When Sn2ZrHfO6 in R3m, no. 160 is calculated with r2SCAN, the volume is 14.5 Å³ per atom.

When FePI in Pmn21, no. 31 is calculated with r2SCAN, the volume is 18.2 Å³ per atom.

When ordered ZnSe0.5S0.5 in P-4m2, no. 115 is calculated with MACE-MPA-0 (machine-learned potential), the volume is 21.9 Å³ per atom.

When CoPd3 in P4/mmm, no. 123 (external pressure of 8 GPa) is calculated with PBEsol, the volume is 13.2 Å³ per atom.

When ordered Hf0.5Ti0.5O2 in Pmc21, no. 26 (+1.5% biaxial strain parallel to (100)) is calculated with r2SCAN, the volume is 18.8 Å³ per atom.

When Ga4As3P in Pmm2 is calculated with RPBE, the volume is 24.1 Å³ per atom.

When RuCo3PtSi10 in Cm (at 12 GPa) is calculated with PET-OMAD-S (machine-learned potential), the volume is 12.6 Å³ per atom.

We ran PET-MAD-S 1.6 (machine-learned potential) on BaCdF2Cl2 in R-3m, no. 166 and found that its volume is 22.6 Å³ per atom.

We ran r²SCAN+rVV10 on Pd4Ni2Si3 in Amm2 and found that its volume is 12.9 Å³ per atom.

We ran PBE on Ba2ZrTiO6 in P4/mmm, no. 123 (external pressure of 16 GPa) and found that its volume is 12.9 Å³ per atom.

When V6BiSb in P-6m2, no. 187 is calculated with PBE, the volume is 16.0 Å³ per atom.

We ran TPSS on ordered Si2.5Ge0.5C2 in Imm2, no. 44 and found that its volume is 11.9 Å³ per atom.

When RuIrO4 in P21/c is calculated with PBEsol, the volume is 9.5 Å³ per atom.

When Pb3HfZrTiO9 in P3m1, no. 156 (-1% biaxial strain parallel to (0001)) is calculated with revPBE, the volume is 14.2 Å³ per atom.

When HfTiNbN3 in Imm2, no. 44 is calculated with PBEsol, the volume is 10.4 Å³ per atom.

When dicobalt germanide (Co2Ge) in Pnma, no. 62 (-2% biaxial strain parallel to (010)) is calculated with PET-OMat-S (machine-learned potential), the volume is 11.3 Å³ per atom.

When ordered Hf0.25Zr0.75O2 in Pmm2, no. 25 is calculated with PBE, the volume is 13.0 Å³ per atom.

We ran PBEsol on lithium calcium silicate (Li2CaSiO4) in P3121, no. 152 (-1.2% axial strain in the [0001] direction) and found that its volume is 10.6 Å³ per atom. In the lab, unstrained Li2CaSiO4 (I-42m) shows a volume of 10.33 Å³/atom (diffraction).

We ran PBE on In2Ga4As5Sb in P3m1, no. 156 (-2% axial strain in the [11-20] direction) and found that its volume is 27.0 Å³ per atom.

We ran LAK on Ge3Si5 in Amm2 (+4.5% biaxial strain in the (001) plane) and found that its volume is 23.0 Å³ per atom.

When K4ZnAsP in R3m is calculated with r2SCAN, the volume is 35.3 Å³ per atom.

When ordered Ge0.5Si0.5O2 in P63, no. 173 (-1% biaxial strain parallel to (0001)) is calculated with PBE, the volume is 16.7 Å³ per atom.

We ran r2SCAN on Ti6MgAlC2 in P4/mmm and found that its volume is 14.9 Å³ per atom.

When Li2N2S3O3 in C2 (+2% uniaxial strain along [100]) is calculated with r2SCAN, the volume is 14.7 Å³ per atom.

When VTiSi2 in Cmmm is calculated with PET-OMAD-S (machine-learned potential), the volume is 13.4 Å³ per atom.

We ran SevenNet-0 (machine-learned potential) on thortveitite-type manganese pyrophosphate (+1% biaxial strain parallel to (100)) and found that its volume is 12.1 Å³ per atom. In experiments on unstrained Mn2P2O7 (C2/m), the volume is 11.45 Å³/atom (diffraction).

When BiAlPAs in Pmm2, no. 25 is calculated with SevenNet-0 (machine-learned potential), the volume is 27.4 Å³ per atom.

When Mo5Ge3 in I4/mcm, no. 140 (+0.8% biaxial strain parallel to (001)) is calculated with PBE, the volume is 15.4 Å³ per atom.

When BaAl2PbO6 in R32, no. 155 (external pressure of 6 GPa) is calculated with PBE, the volume is 11.3 Å³ per atom.

We ran PBE on SbGa2P2As in Imm2, no. 44 and found that its volume is 23.8 Å³ per atom.

We ran MACE-MPA-0 (machine-learned potential) on Cd4SeSTe2 in P2/m, no. 10 and found that its volume is 25.5 Å³ per atom.

We ran PBE+D3(BJ) on SrSnS3 in Pnma, no. 62 (+1.5% axial strain in the [100] direction) and found that its volume is 22.8 Å³ per atom.